{"compound": "WNb2", "space_group": "P-3m1", "system": "lattice fixed to that of WMo2", "method": "PBEsol", "density of states N(E) averaged over approximately E_F ± 0.2 eV [states/eV per atom]": 0.737, "average band velocity magnitude at E_F [10⁵ m/s]": 5.923, "orientationally averaged unscreened plasma frequency [eV]": 8.719, "Drude ħω_p (ab-plane component) [eV]": 8.703, "free-carrier plasma energy in the c direction [eV]": 8.750, "product of resistivity and electron mean free path, averaged over directions [10⁻¹⁶ Ω m²]": 5.530}
{"compound": "δ′-NbN", "space_group": "P63/mmc", "system": "+1.2% biaxial strain in the (0001) plane", "method": "PBE", "density of states N(E) averaged over approximately E_F ± 0.2 eV [states/eV per atom]": 0.212, "average band velocity magnitude at E_F [10⁵ m/s]": 4.911}
{"compound": "SrIn2", "space_group": "P6_3/mmc", "method": "PBEsol", "density of states N(E) averaged over approximately E_F ± 0.2 eV [states/eV per atom]": 0.148, "orientationally averaged unscreened plasma frequency [eV]": 2.131, "Drude ħω_p (ab-plane component) [eV]": 2.396, "free-carrier plasma energy in the c direction [eV]": 1.463, "product of resistivity and electron mean free path, averaged over directions [10⁻¹⁶ Ω m²]": 69.36, "ρλ figure of merit for basal-plane transport [10⁻¹⁶ Ω m²]": 56.27}
{"compound": "YSi2 (yttrium disilicide)", "space_group": "P6/mmm", "method": "r2SCAN", "density of states N(E) averaged over approximately E_F ± 0.2 eV [states/eV per atom]": 0.573, "average band velocity magnitude at E_F [10⁵ m/s]": 7.261, "orientationally averaged unscreened plasma frequency [eV]": 7.071, "Drude ħω_p (ab-plane component) [eV]": 7.817, "free-carrier plasma energy in the c direction [eV]": 5.272, "product of resistivity and electron mean free path, averaged over directions [10⁻¹⁶ Ω m²]": 7.985}
{"compound": "TiWN", "space_group": "P3m1", "system": "lattice fixed to that of TiWC", "method": "PBEsol", "density of states N(E) averaged over approximately E_F ± 0.2 eV [states/eV per atom]": 0.435, "average band velocity magnitude at E_F [10⁵ m/s]": 5.282, "orientationally averaged unscreened plasma frequency [eV]": 5.420, "Drude ħω_p (ab-plane component) [eV]": 5.276, "free-carrier plasma energy in the c direction [eV]": 5.697, "product of resistivity and electron mean free path, averaged over directions [10⁻¹⁶ Ω m²]": 9.818}
{"compound": "cubic rhenium(VI) oxide", "space_group": "Pm-3m", "method": "r2SCAN", "remark": "doubtful", "density of states N(E) averaged over approximately E_F ± 0.2 eV [states/eV per atom]": 0.214}
{"compound": "hexagonal tantalum diboride", "method": "LDA", "density of states N(E) averaged over approximately E_F ± 0.2 eV [states/eV per atom]": 0.331, "average band velocity magnitude at E_F [10⁵ m/s]": 8.893}
{"compound": "LaNi", "space_group": "Cmcm", "method": "PBEsol", "density of states N(E) averaged over approximately E_F ± 0.2 eV [states/eV per atom]": 0.829, "average band velocity magnitude at E_F [10⁵ m/s]": 3.959, "orientationally averaged unscreened plasma frequency [eV]": 4.600, "product of resistivity and electron mean free path, averaged over directions [10⁻¹⁶ Ω m²]": 11.31}
{"compound": "L12 scandium trialuminide", "method": "PBE", "density of states N(E) averaged over approximately E_F ± 0.2 eV [states/eV per atom]": 0.327, "average band velocity magnitude at E_F [10⁵ m/s]": 7.188}
{"compound": "Pd2CuIn", "space_group": "P-6m2", "system": "lattice fixed to that of Ag2CuIn", "method": "revPBE", "remark": "doubtful", "density of states N(E) averaged over approximately E_F ± 0.2 eV [states/eV per atom]": 0.497}
{"compound": "RuMo", "space_group": "R-3m", "system": "lattice fixed to that of RuRh", "method": "optB86b-vdW", "density of states N(E) averaged over approximately E_F ± 0.2 eV [states/eV per atom]": 0.955, "average band velocity magnitude at E_F [10⁵ m/s]": 6.077}
{"compound": "TaZr2TiN4", "space_group": "P4/mmm", "method": "RPBE", "density of states N(E) averaged over approximately E_F ± 0.2 eV [states/eV per atom]": 0.406}
{"compound": "TaAl3 (tantalum trialuminide)", "space_group": "I4/mmm", "system": "lattice fixed to that of HfAl3", "method": "WC", "density of states N(E) averaged over approximately E_F ± 0.2 eV [states/eV per atom]": 0.187, "average band velocity magnitude at E_F [10⁵ m/s]": 3.528}
{"compound": "body-centered cubic molybdenum", "method": "PBE", "density of states N(E) averaged over approximately E_F ± 0.2 eV [states/eV per atom]": 0.632, "average band velocity magnitude at E_F [10⁵ m/s]": 7.748, "orientationally averaged unscreened plasma frequency [eV]": 8.548, "product of resistivity and electron mean free path, averaged over directions [10⁻¹⁶ Ω m²]": 6.070, "experiment": "plasma energy 5.78 eV (from infrared Drude fit, optical); Mo (Im-3m): product of resistivity and mean free path 7.7 10⁻¹⁶ Ω m² (film, 295 K, by Fuchs' model, Fuchs-Sondheimer fit of resistivity against thickness)"}
{"compound": "delta-hafnium mononitride", "system": "at p = 20 GPa", "method": "PBEsol", "density of states N(E) averaged over approximately E_F ± 0.2 eV [states/eV per atom]": 0.279, "average band velocity magnitude at E_F [10⁵ m/s]": 11.68, "orientationally averaged unscreened plasma frequency [eV]": 9.749, "product of resistivity and electron mean free path, averaged over directions [10⁻¹⁶ Ω m²]": 6.239, "experiment": "HfN (Fm-3m): plasma energy 7.3 eV (film, 295 K, Drude-Lorentz fit to published optical spectra)"}
{"compound": "HfWN", "space_group": "P3m1", "system": "lattice fixed to that of HfWC", "method": "r2SCAN", "density of states N(E) averaged over approximately E_F ± 0.2 eV [states/eV per atom]": 0.363, "average band velocity magnitude at E_F [10⁵ m/s]": 5.918, "orientationally averaged unscreened plasma frequency [eV]": 5.119, "Drude ħω_p (ab-plane component) [eV]": 4.705, "free-carrier plasma energy in the c direction [eV]": 5.859, "product of resistivity and electron mean free path, averaged over directions [10⁻¹⁶ Ω m²]": 12.19}
{"compound": "TiAg", "space_group": "P4/nmm", "system": "lattice fixed to that of TiCd", "method": "PBEsol", "density of states N(E) averaged over approximately E_F ± 0.2 eV [states/eV per atom]": 0.824, "orientationally averaged unscreened plasma frequency [eV]": 4.151, "Drude ħω_p (ab-plane component) [eV]": 4.496, "free-carrier plasma energy in the c direction [eV]": 3.357, "product of resistivity and electron mean free path, averaged over directions [10⁻¹⁶ Ω m²]": 13.41, "ρλ figure of merit for basal-plane transport [10⁻¹⁶ Ω m²]": 12.51}
{"compound": "hcp magnesium metal", "system": "biaxial ε_∥ = +1.5%, (0001) plane", "method": "PBE", "density of states N(E) averaged over approximately E_F ± 0.2 eV [states/eV per atom]": 0.438, "average band velocity magnitude at E_F [10⁵ m/s]": 9.270, "orientationally averaged unscreened plasma frequency [eV]": 7.645, "Drude ħω_p (ab-plane component) [eV]": 7.514, "free-carrier plasma energy in the c direction [eV]": 7.901, "product of resistivity and electron mean free path, averaged over directions [10⁻¹⁶ Ω m²]": 9.608}
{"compound": "body-centered cubic niobium metal", "system": "-2% [110] uniaxial strain", "method": "PBEsol", "density of states N(E) averaged over approximately E_F ± 0.2 eV [states/eV per atom]": 1.475, "average band velocity magnitude at E_F [10⁵ m/s]": 5.712, "orientationally averaged unscreened plasma frequency [eV]": 9.445, "product of resistivity and electron mean free path, averaged over directions [10⁻¹⁶ Ω m²]": 3.797, "E_strain [meV/atom]": 1.998, "uniaxial stress (+ tensile, − compressive) [GPa]": -1.400, "experiment": "unstrained Nb (Im-3m): plasma energy 7.21 eV (from infrared Drude fit, optical), product of resistivity and mean free path 3.72 10⁻¹⁶ Ω m² (the material constant of Mayadas et al.)"}
{"compound": "OsO2", "space_group": "P42/mnm", "system": "-3% biaxial strain in the (110) plane", "method": "PBE", "density of states N(E) averaged over approximately E_F ± 0.2 eV [states/eV per atom]": 0.566, "E_strain [meV/atom]": 49.96, "mean biaxial stress (tension positive) [GPa]": -25.22}
{"compound": "CoGa3", "space_group": "P4/mmm", "method": "WC", "density of states N(E) averaged over approximately E_F ± 0.2 eV [states/eV per atom]": 0.489, "average band velocity magnitude at E_F [10⁵ m/s]": 6.158}
{"compound": "TaWN", "space_group": "P3m1", "system": "lattice fixed to that of TaWC", "method": "PBEsol", "density of states N(E) averaged over approximately E_F ± 0.2 eV [states/eV per atom]": 0.597, "average band velocity magnitude at E_F [10⁵ m/s]": 6.054, "orientationally averaged unscreened plasma frequency [eV]": 7.154, "Drude ħω_p (ab-plane component) [eV]": 6.763, "free-carrier plasma energy in the c direction [eV]": 7.876, "product of resistivity and electron mean free path, averaged over directions [10⁻¹⁶ Ω m²]": 6.405}
{"compound": "ScNi", "space_group": "Pm-3m", "system": "at 12 GPa", "method": "PBEsol", "density of states N(E) averaged over approximately E_F ± 0.2 eV [states/eV per atom]": 0.598, "average band velocity magnitude at E_F [10⁵ m/s]": 6.430, "Hill-averaged shear modulus G_H [GPa]": 60.19, "VRH Young's modulus [GPa]": 161.0, "elastic stiffness c11 [GPa]": 234.1, "elastic stiffness c12 [GPa]": 130.8}
{"compound": "fcc palladium", "system": "at p = 4 GPa", "method": "AM05", "density of states N(E) averaged over approximately E_F ± 0.2 eV [states/eV per atom]": 2.098, "average band velocity magnitude at E_F [10⁵ m/s]": 3.029, "orientationally averaged unscreened plasma frequency [eV]": 7.598, "product of resistivity and electron mean free path, averaged over directions [10⁻¹⁶ Ω m²]": 4.008, "experiment": "Pd (Fm-3m) at ambient pressure: plasma energy 5.67 eV (from infrared Drude fit, optical)"}
{"compound": "TiTaNbAl5", "space_group": "P4/mmm", "method": "r2SCAN", "density of states N(E) averaged over approximately E_F ± 0.2 eV [states/eV per atom]": 0.312}
{"compound": "hcp Hf", "space_group": "P63/mmc", "system": "+4.5% shear strain between [0001] and [11-20]", "method": "r2SCAN", "density of states N(E) averaged over approximately E_F ± 0.2 eV [states/eV per atom]": 0.698, "average band velocity magnitude at E_F [10⁵ m/s]": 4.196, "orientationally averaged unscreened plasma frequency [eV]": 4.236, "product of resistivity and electron mean free path, averaged over directions [10⁻¹⁶ Ω m²]": 13.93, "E_strain [meV/atom]": 8.431, "shear stress τ [GPa]": 2.701}
{"compound": "NiCl", "space_group": "Fm-3m", "method": "PBE", "density of states N(E) averaged over approximately E_F ± 0.2 eV [states/eV per atom]": 0.809, "average band velocity magnitude at E_F [10⁵ m/s]": 2.939, "spin polarization ratio near the Fermi energy [%]": -99.48, "highest spin magnetic moment among all atomic sites [μ_B]": 0.900}
{"compound": "L12 Pt3Cu", "method": "r2SCAN", "remark": "doubtful", "density of states N(E) averaged over approximately E_F ± 0.2 eV [states/eV per atom]": 0.771}
{"compound": "NbPt", "space_group": "P6_3/mmc", "system": "lattice fixed to that of NbCu", "method": "PBEsol", "density of states N(E) averaged over approximately E_F ± 0.2 eV [states/eV per atom]": 0.980, "average band velocity magnitude at E_F [10⁵ m/s]": 3.608, "orientationally averaged unscreened plasma frequency [eV]": 5.235, "Drude ħω_p (ab-plane component) [eV]": 5.062, "free-carrier plasma energy in the c direction [eV]": 5.565, "product of resistivity and electron mean free path, averaged over directions [10⁻¹⁶ Ω m²]": 8.094}
{"compound": "Ta2RhAl5", "space_group": "P4/mmm", "method": "r2SCAN", "density of states N(E) averaged over approximately E_F ± 0.2 eV [states/eV per atom]": 0.547, "Hill-averaged shear modulus G_H [GPa]": 82.97, "VRH Young's modulus [GPa]": 211.4, "elastic stiffness c11 [GPa]": 236.6, "elastic stiffness c12 [GPa]": 143.5, "elastic stiffness c13 [GPa]": 99.53}
{"compound": "HfZr3Al2C2", "space_group": "P3m1", "method": "PBE", "density of states N(E) averaged over approximately E_F ± 0.2 eV [states/eV per atom]": 0.324}
{"compound": "PtRhCu6", "space_group": "P-6m2", "method": "PBEsol", "density of states N(E) averaged over approximately E_F ± 0.2 eV [states/eV per atom]": 0.588, "Hill-averaged shear modulus G_H [GPa]": 46.89, "VRH Young's modulus [GPa]": 130.2, "elastic stiffness c11 [GPa]": 263.0, "elastic stiffness c12 [GPa]": 192.5, "elastic stiffness c13 [GPa]": 131.3}